crystal & space group & case & expt. & functional & remark & result \\
\hline
fcc ruthenium & - & (110)-oriented surface, 12.0 Å thick layer & - & r2SCAN & - & surface energy 2.9 J/m² \\
ZrGe$_{5}$N$_{8}$ & I$\bar{4}$ & neutral N vacancy (next to 3 Ge), 28-atom supercell & - & r2SCAN & - & net spin moment of the cell 1 μB; largest spin moment on one atom 0.126 μB \\
KNaCu$_{2}$Te$_{2}$ & P$\bar{3}$m1 & - & - & r²SCAN+SOC & - & hole mass (harmonic mean over directions) 0.192 m_e \\
Ta$_{3}$TiV$_{2}$C$_{6}$ & P3m1 & Ge-on-C substitution (site 2 of 6), 1 out of 24 & - & HISS & doubtful: the cells may differ in a second way, such as a distortion that only some of them made, so their differences needn't come from the stated change & density of states within about 0.4 eV of the Fermi level 0.252 states/eV per atom \\
YPdAs & Pnma & (100)-oriented surface, 10.4 Å thick layer & - & rev-vdW-DF2 & - & work function 2.7 eV \\
Cd$_{2}$HgS$_{2}$Se & Imm2 & Cl-on-Se substitution, 1 out of 5 & - & r2SCAN & - & calculated widest gap near the Fermi level 0.772 eV; calculated gap between filled and empty levels 0.000 eV \\
Cd$_{3}$Se$_{2}$Te & Imm2 & (010)-oriented surface, 13.2 Å thick layer & - & HSE06 & - & electron affinity 4.1 eV \\
Cd$_{4}$Zn$_{2}$S$_{5}$Te & P3m1 & neutral Cd antisite on the Zn site (next to 4 S), 36-atom supercell & - & DSH & - & calculated widest gap near the Fermi level 1.562 eV; calculated gap between filled and empty levels 1.562 eV \\
palmierite-type Ba$_{3}$Nb$_{2}$O$_{8}$ & R$\bar{3}$m & H-on-O substitution (2-fold site), 1 out of 16 & - & HSE06 & - & calculated widest gap near the Fermi level 4.497 eV; calculated gap between filled and empty levels 0.288 eV; net spin moment of the cell 1 μB; largest spin moment on one atom 0.458 μB \\
Ni$_{2}$Co$_{8}$Pt & C2/m & - & - & MACE-MPA-0 (machine-learned potential) & - & formation energy 0.0 eV per atom \\
Cd3HgTe4 & P3m1 & (11-20) surface, 4.6 Å film & - & PET-OMAD-S+D3(BJ) (machine-learned potential) & - & surface energy 0.4 J/m² \\
MnPt14Pd & P4/mmm & - & - & r2SCAN & - & density of states within about 0.4 eV of the Fermi level 1.252 states/eV per atom; spin polarisation near the Fermi level 2.45 %; largest spin moment on one atom 4.169 μB \\
Hg3Zn2Se5 & Cm & neutral Hg vacancy (site 1 of 3), 30-atom cell & - & HSE06 & - & calculated widest gap near the Fermi level 0.585 eV; calculated gap between filled and empty levels 0.000 eV \\
BaFeRhP2 & I-4m2 & (100) surface, 7.7 Å film & - & PBEsol & - & work function 4.1 eV \\
Co$_{5}$Ag$_{3}$ & P2/m & - & - & PBEsol & - & density of states within about 0.4 eV of the Fermi level 1.110 states/eV per atom; spin polarisation near the Fermi level -71.17 %; largest spin moment on one atom 1.761 μB \\
HfZrSSe$_{3}$ & Cm & 2D sheet, number of layers: 2 & - & r²SCAN+D3(BJ) & doubtful & electron affinity 5.2 eV \\
Cu$_{2}$ZrTe$_{3}$ & C2/m & (001)-oriented surface, 14.3 Å thick layer & - & r2SCAN & - & work function 4.2 eV \\
L12 TiPd$_{3}$ & - & (311)-oriented surface, 4.7 Å thick layer & - & EAM (force field) & - & surface energy 1.6 J/m² \\
β-MgMoO4 & C2/m & Ta substituting for Mo (site 2 of 2), 1 in 4 & - & TASK & - & net spin moment of the cell 0.997 μB; largest spin moment on one atom 0.369 μB \\
InGa$_{5}$AlSb$_{7}$ & Cm & neutral Ga vacancy (site 5 of 5), 42-atom simulation cell, with respect to the elemental phases & - & PBEsol & doubtful & formation energy 2.0 eV \\
CsKPb$_{2}$Bi$_{2}$ & Cm & Sn-on-Bi substitution, 1 out of 12 & - & PET-OMat-S (machine-learned potential) & - & substitution energy 0.3 eV \\
Ti2NbCN2 & I4mm & (110) surface, 8.6 Å film & - & PBEsol & - & work function 3.2 eV \\
Ta$_{4}$W$_{2}$Mo$_{3}$ & P$\bar{3}$m1 & - & - & PBEsol & - & formation energy -0.2 eV per atom \\
manganese(II) tungstate & Cmcm & - & MnWO4 (P2/c): ordered moment = 4.6 μB (for Mn, at a low temperature, by neutron powder diffraction, on a polycrystal) & optPBE-vdW & not the ground state & largest spin moment on one atom 4.466 μB \\
TeO3 & C2/m & sheet, 2 layers & - & HSE06+D3 & - & calculated smallest direct gap 4.650 eV; hole mass (harmonic mean over directions) 4.593 m_e \\
Pt$_{9}$CuIn$_{2}$ & P4/mmm & neutral C at an interstitial site, 24-atom simulation cell, with respect to the elemental phases & - & PBEsol & - & formation energy 1.3 eV \\
titanium orthosilicate (TiSiO$_{4}$) & P$\bar{4}$2$_{1}$m & neutral interstitial O, 48-atom simulation cell, with respect to the elemental phases & - & HSE06 & - & formation energy 2.7 eV \\
TaV$_{2}$Si$_{6}$ & C222 & - & - & PBEsol & - & bulk modulus 189 GPa \\
La$_{2}$Cl$_{5}$At & Pm & neutral Cl vacancy (site 1 of 5), 32-atom supercell & - & HSE06 & - & calculated widest gap near the Fermi level 2.900 eV; calculated gap between filled and empty levels 1.065 eV; net spin moment of the cell 1 μB; largest spin moment on one atom 0.152 μB \\
Sr$_{2}$Ag$_{4}$BiSb$_{3}$ & C222 & As-on-Sb substitution (4-fold site), 1 out of 9 & - & r2SCAN & - & substitution energy 0.1 eV \\
ZrGeO4 & I41/a & - & - & LDA & - & calculated widest gap near the Fermi level 3.956 eV; calculated gap between filled and empty levels 3.956 eV \\
LaBiO$_{4}$ & C2/c & (001)-oriented surface, 6.2 Å thick layer & - & r²SCAN+D3(BJ)-ATM & - & calculated band gap 1.2 eV \\